Simulation summary

Ti2GeAsTe2 (P-4m2), on the lattice of Ti2SiAsTe2
functional: PBEsol+DMFT
highest long-lived on-site d-electron moment in the paramagnetic (PM) phase: 0.112 Bohr magnetons
maximum instantaneous local moment of a d shell: 1.616 Bohr magnetons
quasiparticle mass renormalization: 1.149

Pt2MnMg (Cmmm)
functional: r2SCAN+rVV10
calculated electronic band gap: 0.00 eV

AgMoZr2 (P4/mmm)
functional: r2SCAN+SOC
mean atomic volume: 19.4 Å3/atom

PdSi2 (Fm-3m)
functional: LAK
density of electronic states g(E) within roughly 0.2 eV on either side of the Fermi level: 0.286 states/eV per atom
mean magnitude of the group velocity on the Fermi surface: 8.186 10⁵ m/s

cubic boron monophosphide, [001] axis strained uniaxially by -2.4%
functional: PET-MAD-S 1.6 (machine-learned potential)
remark: without LO-TO splitting
highest optical phonon frequency at Γ: 818 cm^-1
measured: unstrained BP (zinc blende, F-43m): highest zone-centre phonon 794 cm⁻¹ (300 K, Raman scattering)

Co5Si (Amm2)
functional: r2SCAN
a-axis length: 4.055 angstrom
lattice constant b: 7.408 angstrom
lattice parameter c: 4.276 angstrom
theoretical density: 8.345 g/cc
average nearest-neighbor distance: 2.444 angstrom
average distance between Si and its 12 nearest neighbours: 2.466 angstrom

wurtzite ZnO (P63mc), +4.5% shear strain between [0001] and [1-100]
functional: PBEsol on HSE06 bands with spin–orbit coupling
300 K electron mobility averaged over x, y and z: 336.4 cm2/V·s
measured: unstrained ZnO (wurtzite, P63mc): electron mobility 200 cm²/(V s) (bulk)

Li2Cs3Br5 (Imm2)
functional: PET-OMAD-S (machine-learned potential)
mean atomic volume: 32.5 Å3/atom

In2Ni4ScLa (P-6m2)
functional: PBEsol
bulk modulus: 98 GPa

InNa2SbIBr5 (P1)
functional: MACE-MPA-0 (machine-learned potential)
polycrystalline shear wave velocity: 1.132 km/s
Debye temperature from elastic wave velocities: 114.3 K

GaZnSrN (P4/nmm)
functional: r2SCAN
formation energy per atom: -0.53 eV/atom

GaPd5P (P4/mmm)
functional: r2SCAN
mean atomic volume: 14.8 Å3/atom

Ga2Cd4AgNaSe8 (Pm)
functional: MACE-MPA-0+D3(BJ) (machine-learned potential)
Hill-averaged shear modulus GH: 11.13 GPa
isotropic Young's modulus in the Voigt–Reuss–Hill (VRH) scheme: 30.79 GPa
highest phonon frequency at q = 0 for the cell used in the calculation: 246.2 cm^-1
excess enthalpy over a mechanical mixture of Pmn21 AgCd2GaSe4 and Pmn21 NaCd2GaSe4: 2.332 meV atom⁻¹
Voigt-Reuss-Hill Poisson ratio ν_VRH: 0.384
longitudinal sound velocity vl (polycrystalline): 3.390 km/s

VCu2NaSe4 (P-42m)
functional: mBEEF
mean atomic volume: 27.6 Å3/atom

Pt2V (I4/mmm)
functional: r2SCAN
calculated electronic band gap: 0.00 eV

Ir4Fe (R-3m)
functional: HSE06
magnetic moment per atom: 0.74 μB/atom

CaBaN4 (C2)
functional: r2SCAN
mean atomic volume: 15.5 Å3/atom

Ta3C2As (P63/mmc)
functional: HSE06
density of electronic states g(E) within roughly 0.4 eV on either side of the Fermi level: 0.340 states/eV per atom

PbZnAg2O4 (I-4)
functional: PBEsol
calculated electronic band gap: 0.00 eV

Si4Ge3C (P-43m)
functional: GFN1-xTB (tight binding)
density of electronic states g(E) within roughly 0.4 eV on either side of the Fermi level: 0.286 states/eV per atom
excess enthalpy over a mechanical mixture of F-43m SiC and F-43m SiGe: 138.4 meV atom⁻¹

LaPt2Al2 (I4/mmm)
functional: MACE-MPA-0 (machine-learned potential)
mean atomic volume: 19.8 Å3/atom

Ni2TaMg (Fm-3m)
functional: PBEsol
remark: without LO-TO splitting
highest optical phonon frequency at Γ: 328 cm^-1

RhTiSc (P-62m)
functional: PBEsol
bulk modulus: 128 GPa

K2SnF6 (P-31m)
functional: DD-RSH-CAM
calculated direct gap Eg,dir: 13.02 eV

BaSr2CaTe4 (P2/m)
functional: PET-MAD-S 1.6+D3(BJ) (machine-learned potential)
remark: without LO-TO splitting
highest optical phonon frequency at Γ: 175 cm^-1

RuN2 (Pnnm), +3% uniaxial strain along [001]
functional: HSE06
calculated electronic band gap: 0.00 eV

HfW2MoSi4 (Pm)
functional: LDA
density of electronic states g(E) within roughly 0.2 eV on either side of the Fermi level: 0.465 states/eV per atom

BaCF (C2/m)
functional: SevenNet-l3i5 (machine-learned potential)
formation energy per atom: -1.98 eV/atom

Zn4BeS5 (R3m)
functional: r2SCAN
mean atomic volume: 18.6 Å3/atom

ScInZr2C4 (Cmmm), on the lattice of ScInZr2N4
functional: HSE06
calculated electronic band gap: 0.00 eV

Zn3BeTe4 (P-4m2), -1.2% (100) biaxial strain
functional: LDA
calculated electronic band gap: 1.60 eV

Ga6AsSb5 (Pmm2)
functional: PET-MAD-S 1.6 (machine-learned potential)
formation energy per atom: -0.26 eV/atom